DFT results

wurtzite LiF in P63mc by HSE06@PBE => calculated band gap 9.87 eV; vs experiment: LiF (rock salt, Fm-3m): band gap 13.7 eV (mostly low-temperature values)
titanium monoselenide in P63/mmc by r2SCAN+rVV10 => calculated band gap 0.00 eV
GaAl2PAs2 in P3m1, +1.5% uniaxial strain along [0001], other dimensions held by PBEsol+D3 => calculated band gap 1.17 eV
Fe7Mn intermetallic in Cmmm by optB88-vdW => calculated band gap 0.00 eV
cubic barium zirconate, +2.25% shear deformation between [001] and [110] by PBE => calculated band gap 3.05 eV; vs experiment: unstrained BaZrO3 (Pm-3m): band gap 5.02 eV (powder, diffuse reflectance)
ordered Hf0.5Zr0.5O2 in P-4m2, ε_[110] = +1.6%, uniaxial by GW (G0W0@PBE) => calculated band gap 5.70 eV
ordered MnSe0.5Te0.5 in R3m, FM spin arrangement by LAK => calculated band gap 0.24 eV; vs experiment: MnSe0.5Te0.5 (alloy, P63mc): band gap 2.7 eV (film, UV-visible optical transmission)
Ir2Ni2SiGe3 in Pm by RPBE => calculated band gap 0.00 eV